Calculated properties

compound	theory	remark	result	expt.
orthorhombic TlAgTe (100) on top of hexagonal MoTe2 (0001)	r²SCAN+rVV10	-	ideal work of separation (W_sep) 0.312 J/m2; minimum atom–atom distance between film and substrate 3.43 Å; interface dipole potential -0.157 eV	-
hexagonal WC (11-20) on top of hexagonal Nb5N6 (10-12)	r²SCAN+rVV10	-	ideal work of separation (W_sep) 3.24 J/m2; minimum atom–atom distance between film and substrate 2.03 Å; work function difference (WC minus Nb5N6) 1.50 eV	-
V on Cd2SeTe(110)	DFT-r2SCAN	-	specific interface energy γ_i 0.307 J/m2	-
R-3m PtCoO2(01-12) on Pm-3m SrTiO3(110)	r²SCAN+rVV10	this method failed a lab check: work of separation	ideal work of separation (W_sep) 0.898 J/m2	-
monoclinic BeP2 (11-1)/trigonal HfS2 (0001)	r²SCAN+rVV10 with HSE06 band edges	-	valence band offset of BeP2 with respect to HfS2 0.768 eV; conduction band offset of BeP2 with respect to HfS2 0.470 eV	-
Co3Sc/a-ZrO2	DFT-r2SCAN	a learned potential made the glass	vacuum work function of the electrode cleaved from the insulator 3.38 eV; unrelaxed interfacial separation energy per unit area 3.48 J/m2	-
monolayer YOI stacked on monolayer MoSeTe	HSE06 with r²SCAN's spin-orbit shift	-	calculated energy gap of MoSeTe 1.59 eV; calculated energy gap of YOI 4.44 eV	-
orthorhombic Ni2Si (100) on top of tetragonal SrMoO4 (112)	r²SCAN+rVV10	-	minimum atom–atom distance between film and substrate 1.89 Å; interface dipole potential 0.752 eV	-
delta′-strontium metasilicate	DFT-r2SCAN	-	K_0 86 GPa	SrSiO3 (Pm-3m): bulk modulus = 211 GPa (diamond-anvil cell P-V data)
orthorhombic Ca2Ga2O5 (010)/orthorhombic FeAs2 (010)	r²SCAN+rVV10 with HSE06 band edges	-	valence band offset of Ca2Ga2O5 with respect to FeAs2 -2.32 eV; conduction band offset of Ca2Ga2O5 with respect to FeAs2 0.356 eV	-
R-3m PtCoO2(01-12) on P21/c LaVO4(011)	r²SCAN+rVV10	this method failed a lab check: work of separation	ideal work of separation (W_sep) 0.764 J/m2	-
zinc-blende ZnS	derived from HSE06 and from an estimate of the branch point (r²SCAN)	-	shifted branch-point energy relative to the conduction band minimum -1.478 eV	-